Formula & Symmetry & Case & Method & Remark & Highest zone-center phonon [cm⁻¹] & experiment \\
\hline
tetragonal WP (tungsten phosphide) & I4_1md, #109 & - & r2SCAN & without LO-TO splitting & 454 & - \\
GeSe (germanium monoselenide) & - & sheet, uniaxially strained by +2.25% along a shortest lattice vector, transverse dimensions unchanged & LDA & without LO-TO splitting & 242 & - \\
tetragonal Mg2ZrTiO6 & P4/mmm, #123 & - & SevenNet-0 (machine-learned potential) & without LO-TO splitting & 849 & - \\
LiCH3O3 & Pna21 & - & r2SCAN+rVV10 & without LO-TO splitting & 3485 & - \\
3C-silicon carbide & - & - & EDIP (force field) & without LO-TO splitting & 1094 & highest zone-centre phonon 797.5 cm⁻¹ (3C (zinc blende), 292 K, FTIR reflectance) \\
LiPdSn2 & Fm-3m & - & LDA & without LO-TO splitting & 265 & - \\
α-quartz silicon dioxide & P3_221, #154 & under biaxial strain of +2% in the (0001) plane, other dimensions fixed & PBEsol & without LO-TO splitting & 1148 & unstrained SiO2 (P3221): highest zone-centre phonon 1157 cm⁻¹ (1.5 K, infrared reflectivity fit) \\
trigonal ordered Cd0.5Zn0.5O & P3m1, #156 & biaxially strained by +4.5% in the (0001) plane & PBE & without LO-TO splitting & 472 & - \\
rocksalt lead(II) telluride & - & - & LDA & without LO-TO splitting & 54 & highest zone-centre phonon 25.81 cm⁻¹ (rocksalt, single crystal, 100 K, inelastic neutron scattering) \\
GaAs & P63/mmc & - & GFN1-xTB (tight binding) & without LO-TO splitting & 144 & GaAs (F-43m): highest zone-centre phonon 268.2 cm⁻¹ (far-infrared ellipsometry) \\
orthorhombic NaLuTi2O6 & Amm2, #38 & - & MACE-MPA-0 (machine-learned potential) & without LO-TO splitting & 799 & - \\
rocksalt hafnium monocarbide & - & -1% axial strain in the [001] direction & PBEsol & without LO-TO splitting & 481 & - \\
zincblende aluminum arsenide & - & - & LDA & without LO-TO splitting & 360 & highest zone-centre phonon 363 cm⁻¹ (zinc blende, Raman) \\
tetragonal ordered InP0.25As0.75 & I-42m, #121 & - & GFN1-xTB (tight binding) & without LO-TO splitting & 324 & - \\
hexagonal AuGaS2 & P-6m2, #187 & - & PBE+D3(BJ) & without LO-TO splitting & 317 & - \\
NbSeTe & - & sheet & PBEsol & without LO-TO splitting & 282 & - \\